[GW (G0W0 from PBE)] Al4SeS3 [P3m1, no. 156], on the lattice of Ga4SeS3: calculated band gap = 2.03 eV
[PBEsol] VFe2Si [Fm-3m] (remark: doubtful): shear modulus (Hill average) = 67.53 GPa, Young's modulus (Hill average) = 187.0 GPa, elastic constant C11 = 301.3 GPa, Poisson's ratio (Hill average) = 0.385
[PBE+D3(BJ)] TaMoS2Te2 [P3m1, no. 156]: lattice constant a = 3.391 Å, lattice constant c = 12.72 Å, density = 7.814 g/cm³, mean distance to the nearest neighbour = 2.544 Å, shortest distance from Te to its first shell of neighbours = 2.720 Å, longest distance from Te to its first shell of neighbours = 2.778 Å
[PET-MAD-S 1.6 (machine-learned potential)] sodium lead silicide (NaPbSi) [P63/mmc, no. 194]: shear modulus (Hill average) = 10.67 GPa, Young's modulus (Hill average) = 29.32 GPa, elastic constant C11 = 54.61 GPa, elastic constant C12 = 48.11 GPa, elastic constant C13 = 18.78 GPa, elastic constant C33 = 68.57 GPa
[r2SCAN] sodium thallium iron fluoride (Na2TlFeF6) [P21/c, no. 14]: largest spin moment on one atom = 4.290 μB
[PBEsol] In3GaAl2N6 [P3m1], -3% uniaxial strain along [0001], other dimensions held: hole mass (harmonic mean over directions) = 0.401 m_e, energy relative to the unstrained cell = 11.45 meV/atom, uniaxial stress, positive in tension = -9.151 GPa
[vdW-DF-C09] barium ruthenium tantalum oxide (Ba2RuTaO6) [Fm-3m, no. 225]: energy of formation = -2.95 eV per atom
[PBEsol] beta-Ge3N4, started as P63 (remark: doubtful): energy of formation = -0.14 eV per atom [measured: Ge3N4 (phase not stated): formation enthalpy = -68.2 kJ/mol (298 K)]
[PBEsol] lead manganese sulfide (Pb2MnS3) [C2/m, no. 12], +1.6% biaxial strain in the (100) plane: largest spin moment on one atom = 4.163 μB, energy relative to the unstrained cell = 3.122 meV/atom, mean in-plane stress, positive in tension = 1.405 GPa
[revTPSS] manganese platinum antimonide (MnPtSb) [P42/mmc, no. 131] (remark: doubtful: it includes the strain energy of another functional's geometry): energy of formation = -0.17 eV per atom
[r2SCAN] NiCu3 intermetallic [P-6m2, no. 187] (remark: doubtful: it includes the strain energy of another functional's geometry): energy of formation = 0.03 eV per atom
[r2SCAN+rVV10] FePtNi2 intermetallic [R-3m, no. 166] (remark: doubtful: it includes the strain energy of another functional's geometry): energy of formation = -0.03 eV per atom
[PBE] W3MoS7Te, sheet, +2.4% biaxial strain in its plane (remark: doubtful): electron affinity = 4.01 eV
[PBEsol] GeSc2Se2Te2 [I-4m2], +2% biaxial strain in the (001) plane: hole mass (harmonic mean over directions) = 0.294 m_e, energy relative to the unstrained cell = 8.482 meV/atom, mean in-plane stress, positive in tension = 2.757 GPa
[PET-MAD-S 1.6 (machine-learned potential)] YAl4BN6 [P3m1, no. 156] (remark: without LO-TO splitting): top optical phonon = 1137 cm⁻¹
[PBEsol] niobium phosphide (NbP) [I41md, no. 109], +1.5% biaxial strain in the (110) plane: lowest optical phonon at the zone centre (negative if imaginary) = 179.5 cm⁻¹
[PET-OMat-S (machine-learned potential)] Hg4Cr2As3I3 [Pm, no. 6], -0.75% biaxial strain in the (100) plane: energy relative to the unstrained cell = 0.321 meV/atom, mean in-plane stress, positive in tension = -0.207 GPa
[PBE+D4] α-MgH2: volume = 10.0 Å³ per atom [measured: volume = 10.27 Å³/atom (diffraction)]
[HSE06@PBE] tantalum niobium oxide (Ta3NbO10) [Amm2, no. 38], -3.6% biaxial strain in the (001) plane: calculated band gap = 4.92 eV
[PBEsol] barium zirconium tin oxide (Ba2ZrSnO6) [P4/mmm, no. 123], +3% biaxial strain in the (100) plane: energy relative to the unstrained cell = 24.27 meV/atom, mean in-plane stress, positive in tension = 8.676 GPa
[r2SCAN] GeSi5N8 [I-4]: lowest optical phonon at the zone centre (negative if imaginary) = 231.8 cm⁻¹
[PBEsol] MgSiO3 ilmenite: density = 3.767 g/cm³, mean distance to the nearest neighbour = 1.818 Å, lattice constant a = 4.748 Å, lattice constant c = 13.60 Å, shortest distance from Mg to another atom = 1.997 Å [measured: density = 3.81 g/cm³ (ilmenite, from X-ray cell), a = 4.729, c = 13.561 Å (single crystal, single-crystal X-ray diffraction)]
[PBE+D3(BJ)] ScSb3Se2Te4 [R3m, no. 160]: density = 6.148 g/cm³, mean distance to the nearest neighbour = 2.895 Å, lattice constant a = 4.136 Å, lattice constant c = 59.00 Å, mean distance from the Sc site to its 6 nearest neighbours = 2.848 Å
[rSCAN] MoAl [Cmmm], +4.5% uniaxial strain along [100], other dimensions held (remark: doubtful): mean Fermi velocity = 6.079 10⁵ m/s
[WC] β-FeB: net moment = 0.57 μB per atom [measured: saturation moment per atom = 0.56 μB (FeB type, bulk magnetic measurements)]
[PBEsol] potassium sodium magnesium arsenide (KNaMg2As2) [P4mm, no. 99], -1.5% biaxial strain in the (100) plane: lattice constant c = 7.353 Å, density = 2.993 g/cm³, mean distance to the nearest neighbour = 2.842 Å, shortest distance from Mg to its first shell of neighbours = 2.667 Å, longest distance from Mg to its first shell of neighbours = 2.705 Å, strain normal to the (100) plane = 0.587 %
[PBEsol] Cd4SeTe3 [Pmm2, no. 25]: shear modulus (Hill average) = 14.50 GPa, Young's modulus (Hill average) = 39.20 GPa, Poisson's ratio (Hill average) = 0.351, longitudinal speed of sound in a polycrystal = 3.305 km/s, transverse speed of sound in a polycrystal = 1.582 km/s
[HSE06] CaPbHfTiO6 [Pm, no. 6], at 3 GPa (remark: doubtful: the cells may differ in a second way, such as a distortion that only some of them made, so their differences needn't come from the stated change): calculated band gap = 3.77 eV
[HSE06@PBE] lead magnesium fluoride (Pb2MgF6) [P-3m1, no. 164], on the lattice of Ca2MgF6: calculated band gap = 5.54 eV
[PBE] Mg3PAs [Cmme, no. 67]: energy of formation = -0.48 eV per atom
[r2SCAN] gallium indium arsenide (Ga5InAs6) [P3m1, no. 156]: hole mass (harmonic mean over directions) = 0.127 m_e, shear modulus (Hill average) = 42.81 GPa, Young's modulus (Hill average) = 106.4 GPa, elastic constant C11 = 132.3 GPa, elastic constant C12 = 40.65 GPa
[MACE-MPA-0 (machine-learned potential)] indium gallium zinc oxide (InGaZnO4) [R3m, no. 160], -3% uniaxial strain along [0001]: volume = 12.1 Å³ per atom